Crystal, Symmetry, Case, Theory, Remark, Result, observed
TaMnP, P4/nmm, -, revTPSS, -, net magnetic moment μ 0.5 μB/atom, -
Ti3ZrNb2N6, P3m1, at 12 GPa, DFT (PBEsol), -, mean density of states in a window of roughly ±0.4 eV centred on E_F 0.411 states/eV per atom, -
Zn2SSe, P-4m2, +1.6% biaxial strain in the (110) plane, PET-OMat-S+D3(BJ) (machine-learned potential), without LO-TO splitting, highest-frequency Γ mode without LO–TO splitting 283 cm-1, -
CdZnTiSe4, I-4, +1.5% biaxial strain in the (001) plane, PET-OMAD-S (machine-learned potential), -, volume 26 Å^3/atom, -
PtSn4, Ccce, -1.5% biaxial strain in the (001) plane, MACE-MPA-0 (machine-learned potential), -, volume 24 Å^3/atom, unstrained PtSn4 (Ccce): volume 23.39 Å³/atom (diffraction)
PtTe2, -, sheet, DFT (PBEsol), -, calculated smallest valence-to-conduction band gap at the same k-point 1.060 eV, -
fluorite-type Al2Cu, -, -, PBEsol+D3(BJ), -, mean density of states in a window of roughly ±0.2 eV centred on E_F 0.275 states/eV per atom; mean Fermi speed 11.51 10⁵ m/s, -
ZnS, P63mc, +3% biaxial strain in the (0001) plane, Stillinger-Weber (force field), -, E(ε) − E(0) 10.50 meV atom⁻¹; half-trace of the in-plane stress tensor (compression negative) 3.054 GPa, -
In3AlN4, R-3m, -, r²SCAN+rVV10, -, volume 11 Å^3/atom, -
CoAg, P4/mmm, on the lattice of CoPt, WC, -, net magnetic moment μ 0.8 μB/atom, -
MnFe3Pd2Ni2, P4mm, -, DFT (PBEsol), -, mean density of states in a window of roughly ±0.2 eV centred on E_F 0.783 states/eV per atom; spin polarisation near the Fermi level -58.24 %; maximum local spin moment 3.467 μ_B, -
lonsdaleite (C), P63/mmc, +1% biaxial strain in the (0001) plane, rSCAN, -, m_e* 0.37 m0, "unstrained C (diamond, Fd-3m): electron mass 0.386 m_e (single crystal, conductivity, time-resolved cyclotron resonance)"
Cd2PI, -, sheet, hybrid DFT (HSE06), -, calculated bandgap 1.3 eV, -
GdLaPt4, F-43m, -, DFT (PBE), doubtful, mean density of states in a window of roughly ±0.2 eV centred on E_F 0.388 states/eV per atom; spin polarisation near the Fermi level -13.93 %, -
BaSr2Ta3O9, P4/mmm, -, MACE-MPA-0 (machine-learned potential), -, softest optical mode frequency at q = 0 (negative if unstable) 55.04 cm-1, -
InAg3O2, Cmce, -0.5% biaxial strain in the (100) plane, DFT (PBEsol), -, d_max from Ag to its first coordination shell 2.061 Å, -
NbMoN2, P-6m2, -, DFT (PBE), -, mean density of states in a window of roughly ±0.2 eV centred on E_F 0.413 states/eV per atom, -
zinc blende AlP, F-43m, "+2.4% biaxial strain in the (110) plane, other dimensions held", DFT (PBE), without LO-TO splitting, highest-frequency Γ mode without LO–TO splitting 408 cm-1, "unstrained AlP (sphalerite, F-43m): zone-centre TO phonon 439 cm⁻¹ (298 K)"
Zn3Al2Ge3N8, Cmm2, "+2.25% biaxial strain in the (001) plane, other dimensions held", DFT (PBE), -, calculated bandgap 0.0 eV, -
SnSiO4, Pmn21, +0.75% biaxial strain in the (100) plane, PET-MAD-S 1.6 (machine-learned potential), -, volume 10 Å^3/atom, -
Zr5SiN8, I-4, -, GLLB-SC, -, calculated bandgap 3.1 eV, -
LaScO3, P3m1, -, HSEsol, -, calculated smallest valence-to-conduction band gap at the same k-point 5.229 eV, LaScO3 (Pnma): band gap 6.0 eV (onset of optical conductivity)
CdZnSe2, P3m1, on the lattice of CdZnS2, DFT (PBE), without LO-TO splitting, highest-frequency Γ mode without LO–TO splitting 249 cm-1, -
In2GaAl3N6, Cm, -, DFT (LDA), -, harmonic average of the effective mass of holes over crystal directions 0.624 m0, -
Y6ScAlN8, P2/m, +0.5% uniaxial strain along [100], DFT (PBEsol), doubtful: the gap is so narrow that the bands may be crossed or inverted, calculated smallest valence-to-conduction band gap at the same k-point 0.110 eV, -
Ca3SSe2, P-6m2, P-6m2 order with 19% unlike pairs, PET-MAD-S 1.6+D3(BJ) (machine-learned potential), -, volume 25 Å^3/atom, -
Cd2HgS3, P3m1, +2% biaxial strain in the (0001) plane, DFT (r2SCAN), -, calculated bandgap 0.5 eV, -
MgAl, R-3m, "-3% uniaxial strain along [1-100], other dimensions held", DFT (PBEsol), -, "mean density of states in a window of roughly ±0.2 eV centred on E_F 0.422 states/eV per atom; mean Fermi speed 11.41 10⁵ m/s; E(ε) − E(0) 5.405 meV atom⁻¹; σ (uniaxial, tension positive) -3.167 GPa", -
Al8PAs6Sb, Pmm2, -, DFT (PBEsol), -, volume 23 Å^3/atom, -
MnC2N2S2, -, "sheet, on the lattice of CoC2N2S2", DFT (LDA), -, mean density of states in a window of roughly ±0.2 eV centred on E_F 0.260 states/eV per atom; spin polarisation near the Fermi level -99.71 %; maximum local spin moment 1.008 μ_B, -
LaYO3, P3m1, +1.5% uniaxial strain along [0001], SCAN, -, calculated bandgap 4.5 eV, -
MgZn2Te3, P3m1, -, MACE-MPA-0 (machine-learned potential), -, formation energy -0.6 eV/atom, -